DFT results

Ca2NiN2 (C2/m, #12), +1% uniaxial deformation along [010] by r2SCAN -> lattice parameter along the a axis 10.67 Å, b 4.965 Å, c lattice constant 6.757 Å, crystal density 3.671 g/cc, mean nearest-neighbor separation 2.041 Å, minimum first-shell distance around Ni 1.819 Å
ScAg2O4 (I41/a), -2% biaxial strain in the (001) plane by r2SCAN -> lattice parameter along the a axis 5.629 Å, c lattice constant 9.984 Å, crystal density 6.817 g/cc, mean nearest-neighbor separation 2.063 Å, minimum first-shell distance around O 2.044 Å, longest O bond length in the first coordination shell 2.352 Å
Bi2Te3 (R-3m, #166), at a pressure of 2 GPa by r2SCAN -> lattice parameter along the a axis 4.383 Å, c lattice constant 29.13 Å, crystal density 8.232 g/cc, mean nearest-neighbor separation 3.123 Å, minimum first-shell distance around Bi 3.099 Å, longest Bi bond length in the first coordination shell 3.324 Å; vs measured: Bi2Te3 (rhombohedral alpha, R-3m) at ambient pressure: a = 4.383 Å (hexagonal setting); Bi2Te3 (rhombohedral, R-3m) at ambient pressure: density 7.7 g/cm³ (293 K)
Cs2NaMnH6 (P-3m1, #164), +1.5% equibiaxial strain in (0001) by PBEsol -> lattice parameter along the a axis 6.268 Å, c lattice constant 5.604 Å, crystal density 3.046 g/cc, mean nearest-neighbor separation 2.006 Å, minimum first-shell distance around Cs 3.036 Å, longest Cs bond length in the first coordination shell 3.167 Å
C18H8N4O2 (C2/m), at 1 GPa by HSE06+D3 -> lattice parameter along the a axis 10.24 Å, b 15.79 Å, c lattice constant 3.702 Å, crystal density 1.738 g/cc, mean nearest-neighbor separation 1.199 Å, minimum first-shell distance around C 1.082 Å; vs measured: C18H8N4O2 (C2/m): a = 10.591, b = 16.035, c = 3.802 Å (296 K, X-ray diffraction, on the paper's own axes)
C18Br6 (Fdd2) by r2SCAN+D3(BJ) -> lattice parameter along the a axis 13.62 Å, b 21.74 Å, c lattice constant 12.54 Å, crystal density 2.488 g/cc, mean nearest-neighbor separation 1.431 Å, minimum first-shell distance around C 1.230 Å; vs measured: a = 13.647, b = 21.689, c = 12.508 Å (150 K, diffraction, on the paper's own axes)
Sc2MnCuSi4 (Amm2, #38), +2.4% equibiaxial strain in (001) by r2SCAN -> lattice parameter along the a axis 6.324 Å, b 4.018 Å, c lattice constant 9.394 Å, crystal density 4.463 g/cc, mean nearest-neighbor separation 2.485 Å, minimum first-shell distance around Si 2.389 Å
K2CuAgHf2S6 (Amm2) by r2SCAN -> lattice parameter along the a axis 9.902 Å, b 3.757 Å, c lattice constant 14.20 Å, crystal density 5.025 g/cc, mean nearest-neighbor separation 2.535 Å